Q: What does HSE06@PBE give for the K-Ag-Bi compound K2AgBi (Cmcm) (under uniaxial strain of -1.5% in the [100] direction)?
A: The calculated bandgap is 1.20 eV.

Task: estimate the Stillinger-Weber (force field) result for Cd2SSe (Cm) (under biaxial strain of +0.5% in the (100) plane).
Answer: volume per atom 26.4 Å3/atom

Task: estimate the PET-MAD-S 1.6 (machine-learned potential) result for the Ta-Nb-Ru compound TaNb2Ru9 (P4/mmm) (under uniaxial strain of -1.6% in the [110] direction).
Answer: volume per atom 14.5 Å3/atom

Task: estimate the PBE+U result for MgMn7Cr4O16 (C2).
Answer: magnetic moment 0.18 μB/atom

Q: What does r²SCAN give for Ni4SiGe3 (Pm) (under uniaxial strain of +1% in the [010] direction)?
A: The lattice parameter a is 5.270 Å, the b lattice parameter is 3.429 Å, the lattice parameter c is 5.743 Å, the crystal density is 7.692 g/cm^3, the average distance from each atom to its closest neighbor is 2.310 Å and the minimum distance from Ge to its nearest neighbors is 2.320 Å.

Q: What does WC give for h-tungstia (P6/mmm)?
A: The volume per atom is 15.0 Å3/atom.
Experiment gives it a volume of 14.99 Å³/atom (diffraction).

Task: estimate the GW (G0W0 from PBE) result for YScTa2O8 (yttrium scandium tantalum oxide) (P2).
Answer: calculated bandgap 5.91 eV

Task: estimate the SevenNet-l3i5 (machine-learned potential) result for BaSnZrNbO6 (F-43m).
Answer: formation energy from the elements -2.53 eV per atom

Task: estimate the GGA-PBEsol result for Ag2TaNbO6 (R3).
Answer: directionally averaged hole effective mass (harmonic mean) 1.760 m₀

Q: What does RPBE give for Zn2SSe (Cm)?
A: The calculated bandgap is 1.88 eV.

Task: estimate the rSCAN result for the Y-Hg compound YHg (Pm-3m) (under biaxial strain of -1% in the (001) plane).
Answer: density of states N(E) averaged over approximately EF ± 0.2 eV 0.808 states/eV per atom, avg. Fermi velocity vF 4.499 10⁵ m/s, E(ε) − E(0) 1.483 meV atom⁻¹ and mean in-plane stress σ∥ (positive = tensile) -0.847 GPa

Q: What does r²SCAN give for LuSc2N3 (lutetium scandium nitride) (Immm) (under uniaxial strain of +1.6% in the [001] direction) (remark: without LO-TO splitting)?
A: The maximum zone-center phonon frequency (no LO-TO splitting) is 553 1/cm.